Simulation summary

formula & space group & case & functional & remark & result & experiment \\
\hline
La3Fe5GeO14 & P3 & - & r²SCAN & - & largest spin moment on one atom 4.030 μB & - \\
CrCoCaO$_{4}$ & Pnma & - & PBE+U & - & volume 10.1 Å³/atom & - \\
NiVF & R3m & -1.5% (0001) biaxial strain & GGA-PBE & - & lattice constant a 2.581 Å; lattice constant c 17.68 Å; density 6.284 g/cm³; mean distance to the nearest neighbour 2.202 Å; shortest distance from Ni to its first shell of neighbours 2.456 Å; longest distance from Ni to its first shell of neighbours 2.581 Å & - \\
MoWRe$_{2}$O$_{12}$ & P4mm & +0.8% (001) biaxial strain & GGA-PBEsol & doubtful & energy relative to the unstrained cell 2.767 meV/atom & - \\
GeSi$_{2}$O$_{6}$ & C2 & uniaxial strain ε = -1% along [001] & GGA-PBE & doubtful & hole mass (harmonic mean over directions) 3.109 m_e & - \\
GeGaSbS4 & I-4m2 & - & SevenNet-l3i5 (machine-learned potential) & - & energy of formation -0.21 eV/atom & - \\
platinum ditelluride & P-3m1 & - & GGA-PBEsol & - & resistivity times mean free path, ρλ (in the basal plane) 15.61 10⁻¹⁶ Ω m²; resistivity times mean free path, ρλ (along c) 17.62 10⁻¹⁶ Ω m² & - \\
Ga$_{5}$Co$_{2}$Ru$_{3}$ & R-3m & - & SevenNet-0 (machine-learned potential) & without LO-TO splitting & top optical phonon 226 cm-1 & - \\
Co$_{2}$PtSnO$_{4}$ & C2/m & - & PET-OMAD-S (machine-learned potential) & - & lowest optical phonon at the zone centre (negative if imaginary) 73.40 cm⁻¹ & - \\
Sn$_{3}$Pt$_{2}$ & P6$_{3}$/mmc & - & r²SCAN & - & density of states within about 0.2 eV of the Fermi level 0.296 states/eV per atom & - \\
NbTaLi$_{2}$O$_{6}$ & R-3 & uniaxial strain ε = -1% along [11-20] & GGA-PBEsol & - & volume 10.5 Å³/atom & - \\
rutile germania & - & - & rigid-ion Morse (force field) & - & elastic constant C44 168.9 GPa; Poisson's ratio (Hill average) 0.256; longitudinal speed of sound in a polycrystal 9.014 km/s; transverse speed of sound in a polycrystal 5.164 km/s; elastic Debye temperature 809.2 K & C44 161.5 GPa (single crystal, ultrasonics), Poisson's ratio 0.26 (tetragonal), longitudinal speed of sound 8.56 km/s (rutile, 293 K, Hill average of single-crystal elastic constants, ultrasonic pulse), transverse speed of sound 4.9 km/s (rutile, 298 K), Debye temperature 870 K (tetragonal) \\
body-centered tetragonal zinc oxide & - & +2% [001] uniaxial strain, lateral dimensions fixed & GGA-PBE & - & energy relative to the unstrained cell 3.305 meV/atom; uniaxial stress, positive in tension 4.141 GPa & - \\
L10 NiFe & - & - & GGA-PBE & - & net moment 1.60 μB/atom & NiFe (alloy, Fm-3m): saturation moment per atom 1.64 μB (magnetic induction) \\
AlTiP$_{2}$ & P-4m2 & - & SevenNet-l3i5 (machine-learned potential) & - & shear modulus (Hill average) 24.85 GPa; Young's modulus (Hill average) 68.37 GPa; elastic constant C11 131.0 GPa; elastic constant C12 56.42 GPa; elastic constant C13 82.57 GPa; elastic constant C33 120.8 GPa & - \\
HfGeSi$_{2}$O$_{8}$ & Pm & - & GGA-PBEsol & - & mean distance from the Hf site to its 6 nearest neighbours 2.041 Å & - \\
SiGe & Pmma & -2% (100) biaxial strain & GGA-PBEsol & - & volume 20.6 Å³/atom & - \\
LiSbS$_{2}$ & C2/c & - & r²SCAN & - & volume 21.2 Å³/atom & - \\
ceria (cerium dioxide) & Fm-3m & applied [110]–[001] shear of +3% & PBE0 & - & calculated smallest direct gap 4.355 eV & unstrained CeO2 (cubic fluorite, Fm-3m): smallest direct gap 3.27 eV (powder, UV-vis absorption) \\
ScMn2AlAs & I4mm & - & SevenNet-0 (machine-learned potential) & - & elastic constant C44 20.30 GPa; Poisson's ratio (Hill average) 0.382 & - \\
SiP2O7 & P21/c & - & SCAN & doubtful: it includes the strain energy of another functional's geometry & energy of formation -2.54 eV/atom & - \\
ZrHfN$_{2}$ & P-3m1 & - & SevenNet-0 (machine-learned potential) & - & elastic constant C44 100.5 GPa; Poisson's ratio (Hill average) 0.320; longitudinal speed of sound in a polycrystal 6.241 km/s; transverse speed of sound in a polycrystal 3.211 km/s; elastic Debye temperature 467.8 K & - \\
InCu3O2 & R-3m & +2.4% biaxial strain in the (0001) plane & PW91 & - & volume 16.7 Å³/atom & - \\
ZrHf$_{2}$SiO$_{8}$ & Pmm2 & - & GGA-PBE & doubtful: it includes the strain energy of another functional's geometry & energy of formation -2.98 eV/atom & - \\
W7Mo & C2/m & +1.5% biaxial strain in the (001) plane & PET-OMAD-S (machine-learned potential) & - & volume 15.9 Å³/atom & - \\
magnesium orthosilicate & P-3m1 & - & MACE-MPA-0 (machine-learned potential) & - & volume 10.9 Å³/atom & Mg2SiO4 (Pnma): volume 10.37 Å³/atom (295 K, diffraction) \\
Zn$_{2}$LaB & P6$_{2}$22 & - & SevenNet-l3i5 (machine-learned potential) & - & bulk modulus 67 GPa & - \\
Na2TaNbO6 & R3 & - & GGA-PBE & - & elastic constant C33 198.5 GPa; elastic constant C44 45.99 GPa; Poisson's ratio (Hill average) 0.282; longitudinal speed of sound in a polycrystal 5.819 km/s; transverse speed of sound in a polycrystal 3.206 km/s; elastic Debye temperature 461.2 K & - \\
Hf$_{4}$Se$_{3}$S$_{5}$ & P3m1 & - & rev-vdW-DF2 & - & calculated smallest direct gap 0.865 eV & - \\
Al$_{6}$CuIr & P-6m2 & 2.5 GPa & revTPSS & - & density of states within about 0.2 eV of the Fermi level 0.321 states/eV per atom & - \\
Al$_{5}$P$_{2}$As$_{3}$ & R3m & - & DFT-LDA & - & energy of formation -0.52 eV/atom & - \\
HfSrSb$_{2}$Te$_{2}$ & P4mm & -2.25% (100) biaxial strain & GGA-PBEsol & - & lattice constant c 9.069 Å; density 7.839 g/cm³; mean distance to the nearest neighbour 3.029 Å; shortest distance from Sr to its first shell of neighbours 3.229 Å; longest distance from Sr to its first shell of neighbours 3.455 Å; strain normal to the (100) plane 2.391 % & - \\